Compound  Space group  System  lab value  Theory  Remark  Result
AuPdZr4  P4/mmm  -  -  SOGGA  -  ΔEf -0.46 eV/atom
ErCsS2  R-3m  -  -  PET-OMat-S (machine-learned potential)  without LO-TO splitting  highest phonon wavenumber at q = 0 (without LO–TO splitting) 266 cm⁻¹
BiSnAu  P3m1  -  -  PET-OMat-S (machine-learned potential)  -  elastic stiffness coefficient c44 12.88 GPa; Poisson's ratio (Voigt–Reuss–Hill average) 0.419; longitudinal sound speed in the polycrystalline material 2.221 km s⁻¹; transverse elastic wave velocity in the polycrystal 0.830 km s⁻¹; θD from the mean sound velocity 92.88 K
GaCo2Fe  Fm-3m  under uniaxial strain of +0.75% in the [111] direction  unstrained GaCo2Fe (Fm-3m): band gap = 0 eV (metallic, no gap)  DFT-LDA  -  calculated Eg 0.00 eV
Ga4Au3Ag3Ca2  Imm2  -  -  r2SCAN+SOC  -  V/N 19.4 Å^3/atom
wurtzite InN  P63mc  +1.5% uniaxial strain along [1-100]  -  PBEsol+D3  -  strain energy per atom 1.429 meV per atom; uniaxial stress (tension positive) 2.014 GPa
ZnPtHfMg  F-43m  -  -  DFT-LDA  -  density of states within about 0.2 eV of the Fermi energy 0.440 states/eV per atom; Fermi-surface average of vF 4.220 10⁵ m/s; shear modulus (VRH average) 51.91 GPa; isotropic Young's modulus in the Voigt–Reuss–Hill (VRH) scheme 139.3 GPa; elastic stiffness coefficient c11 180.0 GPa; elastic stiffness coefficient c12 129.6 GPa
Al3Ni5  Cmmm  +3% (010) biaxial strain  -  HSE12s  without LO-TO splitting  highest phonon wavenumber at q = 0 (without LO–TO splitting) 377 cm⁻¹
IrRbS2  R-3m  -  -  DFT (PBEsol)  -  lowest q = 0 optical phonon frequency ν_opt (minus sign if imaginary) 79.30 cm⁻¹; average ε∞ 9.266; long-wavelength index of refraction (isotropic average) 3.044
ordered Sc0.5Al0.5N  R3m  -  -  DFT-LDA  -  calculated direct band gap 3.128 eV
Al3NP2  Imm2  -  -  SevenNet-0+D3(BJ) (machine-learned potential)  -  lowest q = 0 optical phonon frequency ν_opt (minus sign if imaginary) 132.1 cm⁻¹
Al4PAs2Sb  P-4m2  -  -  r2SCAN0  -  calculated Eg 2.48 eV
ZnPtMg2  P4/mmm  -  -  DFT (PBEsol)  -  V/N 16.0 Å^3/atom
ordered SnSe1.5S0.5  C2  -  -  r2SCAN+rVV10  doubtful: it relaxed to a cell whose proportions differ from the given one's by over 8%  CBM effective mass 0.23 mₑ
Ca3SeC3  P-6m2  under uniaxial strain of -1.5% in the [0001] direction  -  HSE06 hybrid DFT  -  calculated direct band gap 2.806 eV; strain energy per atom 1.774 meV per atom; uniaxial stress (tension positive) -1.989 GPa
NiRbH  Cmcm  -  -  r2SCAN meta-GGA  -  V/N 21.7 Å^3/atom